Calculated properties

| formula | space group | system | method | result | lab value |
|---|---|---|---|---|---|
| Ru3P2 | P-3m1 | - | DFT (PBEsol) | atomic volume 14 A^3/atom | - |
| YOs2 | Fd-3m | - | DFT (PBEsol) | computed band gap E_g 0.0 eV | YOs2 (P63/mmc): band gap = 0 eV (a metal, no gap) |
| MoNi3Cu2Pd2 | Pmm2 | 1 + 1 superlattice | HSE06 hybrid DFT | computed band gap E_g 0.0 eV | - |
| Pt2Ni | I4/mmm | - | r2SCAN meta-GGA | N(E) within ~0.4 eV of E_F 0.881 states/eV per atom; spin polarization around the Fermi energy -46.50 %; maximum local spin moment 1.074 Bohr magnetons; m_L (most magnetic element) 0.020 Bohr magnetons | - |